DFT results

PBE run on Pb2HfSnO6 [Amm2] finished: volume = 14.5 Å³ per atom
LDA run on BaSrTi2O6 (BST50) [Pmm2], +0.8% axial strain in the [001] direction finished: calculated band gap = 1.93 eV [lab value: BaSrTi2O6 (alloy, Pm-3m): band gap = 3.46 eV (film, optical absorption edge)]
PBE0@PBE run on ordered In0.5Ga0.5N [Pmn21], (001) biaxial strain, ε = -1% finished: calculated smallest direct gap = 1.990 eV [lab value: In0.5Ga0.5N (alloy, wurtzite, P63mc): band gap = 1.75 eV (film, 295 K, optical absorption)]
r2SCAN run on ordered Hg0.75Zn0.25 [I4/mmm] (remark: doubtful: it includes the strain energy of another functional's geometry) finished: energy relative to the Pm-3m structure = 0.27 meV/atom
PET-OMAD-S (machine-learned potential) run on Zr6CN5 [C2/m] (remark: without LO-TO splitting) finished: highest zone-center phonon frequency = 597 cm⁻¹
PBEsol run on NiFe [Fmmm] finished: density = 8.799 g/cm³, mean distance to the nearest neighbour = 2.448 Å, lattice constant a = 4.917 Å, lattice constant b = 7.039 Å, lattice constant c = 9.992 Å [lab value: NiFe (tetrataenite, P4/mmm): density = 8.28 g/cm³]
GFN1-xTB (tight binding) run on simple cubic tin, at p = 8 GPa finished: volume = 22.5 Å³ per atom [lab value: Sn (I41/amd) at ambient pressure: volume = 27.06 Å³/atom (298 K, diffraction)]
PBEsol run on Ca2Mg2OF6 [Pmmn], (001) biaxial strain, ε = -1% (remark: doubtful) finished: hole mass (harmonic mean over directions) = 8.236 m_e
PBEsol run on NbZr2SiO8 [I-4] finished: density = 5.704 g/cm³, mean distance to the nearest neighbour = 1.856 Å, lattice constant a = 4.919 Å, lattice constant c = 10.38 Å, mean distance from the Nb site to its 4 nearest neighbours = 1.941 Å
PBE run on TiNb [Cmmm] finished: formation energy = 0.04 eV per atom
PBE run on LaAsO3 [P21/m] finished: volume = 14.5 Å³ per atom
LDA run on anti-K2NiF4-type Ca4P2O, biaxially strained by +2.25% in the (110) plane, cell otherwise fixed finished: mean distance to the nearest neighbour = 2.523 Å, shortest distance from O to its first shell of neighbours = 2.230 Å, longest distance from O to its first shell of neighbours = 2.230 Å
LDA run on CoAgAl2 [P4/mmm], (001) biaxial strain, ε = -1.2% finished: net magnetic moment = 0.00 μB per atom
TPSS run on ordered Ta0.5Nb0.5C [Cm] (remark: doubtful: it includes the strain energy of another functional's geometry) finished: formation energy = -0.71 eV per atom
PBEsol run on Sb2O5 [P21/c], +1.6% biaxial strain in the (100) plane, other dimensions held finished: energy relative to the unstrained cell = 6.373 meV/atom, mean in-plane stress, positive in tension = 5.320 GPa
BLYP run on Te (tellurium) [Pm-3m] finished: bulk modulus = 39 GPa [lab value: Te (trigonal chain structure, P3121): bulk modulus = 19.4 GPa (high-pressure x-ray diffraction)]
Stillinger-Weber (force field) run on HgZn4S5 [R3m] finished: bulk modulus = 80 GPa
r2SCAN run on ScAgSe2 [P212121] finished: calculated smallest direct gap = 1.077 eV
PBE0@PBE run on In2Ga2SSe3 [P3m1], (0001) biaxial strain, ε = +1% finished: calculated band gap = 1.35 eV
GFN1-xTB (tight binding) run on Ge7C [P3m1] finished: volume = 21.5 Å³ per atom
r2SCAN run on Sn2SbTaO6 [Pmm2] (remark: doubtful: it includes the strain energy of another functional's geometry) finished: formation energy = -1.58 eV per atom
PBEsol run on Mo3Si5C8 [P3m1] finished: density of states within about 0.4 eV of the Fermi level = 0.406 states/eV per atom
LDA run on dolomite-type MgB2SnO6 finished: calculated smallest direct gap = 3.543 eV
PBEsol run on TaMoC2 [R-3m] finished: density of states at the Fermi level = 0.432 states/eV per atom, mean Fermi velocity = 6.197 10⁵ m/s